Simulation summary

r²SCAN+rVV10 predicts that KCdIrCl6 [P312] has an E_above_hull of 29 meV/atom, a cohesion energy of 3.29 eV atom⁻¹, a calculated density of 3.80 g/cm^3 and a SOC-corrected formation energy of -1.328 eV atom⁻¹.
r2SCAN predicts that Nb4GaAl [P4/mcc] has an imaginary part of the dielectric constant due to interband transitions at 0.5 eV of 52, an imaginary part of the dielectric constant due to interband transitions at 0.75 eV of 42, an imaginary part of the dielectric constant due to interband transitions at 1 eV of 38, an imaginary part of the dielectric constant due to interband transitions at 1.25 eV of 38, an imaginary part of the dielectric constant due to interband transitions at 1.5 eV of 32 and an imaginary part of the dielectric constant due to interband transitions at 2 eV of 24.
r2SCAN predicts that BaCuMg2Se4 [Cmcm] has an intensity reflection coefficient at 450 nm of 17 %, an intensity reflection coefficient at 550 nm of 12 %, an intensity reflection coefficient at 633 nm of 14 % and an intensity reflection coefficient at 650 nm of 14 %.
r2SCAN gives BaSr2In6O12 [P-6] a ⟨V_Bader⟩(Ba) of 22.6 Å3, a ⟨V_Bader⟩(Sr) of 15.2 Å3, a ⟨V_Bader⟩(In) of 12.0 Å3 and a ⟨V_Bader⟩(O) of 13.5 Å3.
r²SCAN+rVV10 predicts that MgCdGe2As4 [I-4] has an electron density-of-states effective mass of 0.071 m_e, a NC (300 K) of 4.8e+17 per cm³, a ΔE to next CB of 0.75 eV, a hole effective mass of 0.36 m_e, a hole DOS mass mdh of 0.41 m_e and a NV (300 K) of 6.6e+18 per cm³.
r2SCAN gives CoPt [Cm] a volume per atom of 13.3 Å³ per atom. Measurements on CoPt (P4/mmm) find a volume of 13.34 Å³/atom (diffraction).
r2SCAN gives Ag3NbCl2F6 [C2/m] a volume per atom of 18.3 Å³ per atom.
r2SCAN gives Mg3Pt2Sn2 [P6_3/mmc] a heat of formation of -0.60 eV atom⁻¹.
r2SCAN gives FeInZrSe3 [Cmcm] a number of electrons in occupied 3d states per Fe atom of 6.6, a band center ε_3d − EF of occupied Fe states of -3.01 eV, a number of electrons in occupied 5s states per In atom of 1.8, a band center ε_5s − EF of occupied In states of -3.94 eV, a number of electrons in occupied 5p states per In atom of 1.0 and a number of electrons in occupied 4d states per Zr atom of 2.9.
r²SCAN shifted to the HSE06 gap gives Na2NpMoO6 [P21/c] a refractive index n (λ → ∞) of 2.60, an ε_inf of 6.76, a RI at 589 nm of 3.45, a zero-frequency electronic birefringence Δn(0) of 0.085, a Δn at 589 nm of 1.200 and a direct-transition absorption onset at α = 1 × 10⁴ cm⁻¹ of 1.74 eV.
r²SCAN+rVV10 gives Na3Ca2NbSe6 [C2/m] an abs(CQ) for Nb of 15.5 MHz and a highest Nb NQR frequency of 2.54 MHz.
HSE06 gives Fr2MnTiS4 [Fddd] a calculated smallest direct band-gap energy Eg,dir of 2.82 eV and a calculated fundamental gap including spin–orbit effects of 2.31 eV.